{"formula": "CdTe (cadmium telluride)", "case": "-2% biaxial strain in the (001) plane", "xc": "DFT-PBEsol", "frequency of the lowest Γ-point optical mode (negative values denote imaginary frequencies) [cm-1]": 143.5}
{"formula": "NaCl-type rubidium bromide", "case": "at 3 GPa", "xc": "rSCAN", "V/N [Å³ per atom]": 35.7, "measured": "RbBr (Fm-3m) at ambient pressure: volume 40.65 Å³/atom (diffraction)"}
{"formula": "cubic boron phosphide", "xc": "HSE06@PBE", "computed bandgap [eV]": 1.96, "measured": "band gap 2.0 eV (300 K)"}
{"formula": "3R-ScCuO2", "case": "at 7.5 GPa", "xc": "rigid-ion Morse (force field)", "V/N [Å³ per atom]": 12.1, "measured": "ScCuO2 (R-3m) at ambient pressure: volume 12.75 Å³/atom (diffraction)"}
{"formula": "hexagonal Ti2Ga", "sg": "P63/mmc", "case": "-4.5% biaxial strain in the (0001) plane, other dimensions held", "xc": "PBE+SOC", "DOS within ~0.2 eV of EF [states/eV per atom]": 0.936}
{"formula": "K", "sg": "Fm-3m", "xc": "DFT-PBE", "V/N [Å³ per atom]": 63.3, "measured": "K (Im-3m): volume 72.23 Å³/atom (78 K, diffraction)"}
{"formula": "trigonal ZrTa2C3", "sg": "P-3m1", "xc": "DFT-PBEsol", "V/N [Å³ per atom]": 11.5}
{"formula": "CoNiGe2", "sg": "P4/mmm", "xc": "DFT-r2SCAN", "DOS within ~0.2 eV of EF [states/eV per atom]": 0.379, "Fermi-surface average of vF [10⁵ m/s]": 5.933, "spin polarization P close to the Fermi level [%]": 4.91, "maximum atom-resolved spin moment [μB]": 1.002, "isotropically averaged Drude plasma energy [eV]": 6.086, "ωp (basal plane) [eV]": 6.116}
{"formula": "HfNbCN", "sg": "P3m1", "xc": "DFT-PBEsol", "frequency of the lowest Γ-point optical mode (negative values denote imaginary frequencies) [cm-1]": 164.6, "phonon-induced electrical resistivity parallel to the basal plane at 300 K [uOhm cm]": 33.00, "c-axis resistivity due to electron-phonon scattering at 300 K [uOhm cm]": 15.52, "dimensionless electron–phonon coupling λel-ph": 0.290, "electronic MFP λe (T = 300 K) [nm]": 12.89}
{"formula": "wurtzite ZnTe", "sg": "P63mc", "case": "at 1.5 GPa", "xc": "DFT-PBEsol", "incompressibility [GPa]": 57, "measured": "ZnTe (zincblende, F-43m) at ambient pressure: bulk modulus 51 GPa"}
{"formula": "monoclinic Ga2AlP2Sb", "sg": "Cm", "xc": "PET-OMat-S+D3(BJ) (machine-learned potential)", "Voigt–Reuss–Hill shear modulus [GPa]": 40.36, "polycrystalline Young's modulus (Hill) [GPa]": 101.6, "Voigt-Reuss-Hill Poisson ratio ν_VRH": 0.259, "HV (empirical estimate) [GPa]": 6.095, "aggregate compressional wave velocity VP [km s⁻¹]": 5.391, "S-wave velocity of the polycrystalline material [km s⁻¹]": 3.076}
{"formula": "tetragonal ordered Mg0.5Hg0.5S", "sg": "P-4m2", "case": "-1% uniaxial strain along [001]", "xc": "PBE+D3(BJ)", "orientationally averaged effective hole mass (harmonic average) [m_0]": 0.344, "energy difference ΔE with respect to the unstrained lattice [meV atom⁻¹]": 0.158, "uniaxial stress σ (positive in tension) [GPa]": -0.201}
{"formula": "trigonal HfSiC2", "sg": "P3m1", "xc": "DFT-PBEsol", "frequency of the lowest Γ-point optical mode (negative values denote imaginary frequencies) [cm-1]": 160.9, "mean clamped-ion dielectric constant": 11.99, "κl,avg (300 K) [W/m·K]": 42.19, "lattice contribution to the thermal conductivity normal to the c axis at 300 K [W/m·K]": 49.49, "κL,c(300 K) [W/m·K]": 27.57, "isotopically pure lattice thermal conductivity κ_pure at 300 K, averaged over x, y and z [W/m·K]": 43.31}
{"formula": "rhombohedral lanthanum oxyfluoride", "xc": "GW (G0W0 from PBE)", "computed lowest direct bandgap [eV]": 6.962}
{"formula": "tetragonal LaRuC", "sg": "P4/nmm", "xc": "DFT-PBE", "remark": "doubtful: it includes the strain energy of another functional's geometry", "formation energy from the elements [eV per atom]": 0.01}
{"formula": "tetragonal magnesium hydride", "case": "-1% uniaxial strain along [110]", "xc": "AM05", "V/N [Å³ per atom]": 10.1, "measured": "unstrained MgH2 (P42/mnm): volume 10.27 Å³/atom (diffraction)"}
{"formula": "NbTa3", "sg": "P4/mmm", "xc": "PET-MAD-S 1.6 (machine-learned potential)", "frequency of the lowest Γ-point optical mode (negative values denote imaginary frequencies) [cm-1]": 85.56}
{"formula": "rock-salt barium telluride", "case": "+1% biaxial strain in the (001) plane", "xc": "WC", "remark": "doubtful", "me* [m_0]": 0.35}
{"formula": "rock-salt hafnium carbide", "sg": "Fm-3m", "case": "-3% uniaxial strain along [001]", "xc": "DFT-PBEsol", "DOS within ~0.2 eV of EF [states/eV per atom]": 0.138, "isotropically averaged Drude plasma energy [eV]": 3.579, "ωp (basal plane) [eV]": 3.600, "ωp ∥ c [eV]": 3.536, "direction-averaged ρλ [10⁻¹⁶ Ω m²]": 27.60, "product of resistivity and electron mean free path in the ab plane [10⁻¹⁶ Ω m²]": 27.01}
{"formula": "rock-salt sodium fluoride", "sg": "Fm-3m", "case": "at 3 GPa", "xc": "B3LYP", "computed lowest direct bandgap [eV]": 9.013, "measured": "NaF (Fm-3m) at ambient pressure: band gap 11.0 eV"}
{"formula": "tetragonal TiIrAl2", "sg": "I-4m2", "case": "on the lattice of TiAgAl2", "xc": "DFT-PBEsol", "DOS within ~0.2 eV of EF [states/eV per atom]": 0.595, "Fermi-surface average of vF [10⁵ m/s]": 3.638, "isotropically averaged Drude plasma energy [eV]": 3.965, "ωp (basal plane) [eV]": 2.991, "ωp ∥ c [eV]": 5.410, "direction-averaged ρλ [10⁻¹⁶ Ω m²]": 13.69}
{"formula": "3C-SiC", "sg": "F-43m", "case": "-1% uniaxial strain along [110]", "xc": "revPBE+D3(BJ)", "orientationally averaged effective hole mass (harmonic average) [m_0]": 0.508, "energy difference ΔE with respect to the unstrained lattice [meV atom⁻¹]": 1.548, "uniaxial stress σ (positive in tension) [GPa]": -4.837, "measured": "unstrained SiC (3C, F-43m): hole mass 0.45 m_e"}
{"formula": "tetragonal ordered Sn0.5Si0.5O2", "sg": "I-4", "xc": "DFT-r2SCAN", "V/N [Å³ per atom]": 17.9}
{"formula": "hcp lithium", "xc": "DFT-r2SCAN", "DOS within ~0.4 eV of EF [states/eV per atom]": 0.434, "isotropically averaged Drude plasma energy [eV]": 6.755, "ωp (basal plane) [eV]": 6.668, "ωp ∥ c [eV]": 6.925, "direction-averaged ρλ [10⁻¹⁶ Ω m²]": 9.869, "product of resistivity and electron mean free path in the ab plane [10⁻¹⁶ Ω m²]": 10.03, "measured": "Li (Im-3m): plasma energy 6.4 eV (by fitting optical data), plasma energy 6.4 eV (Drude fit to optical data)"}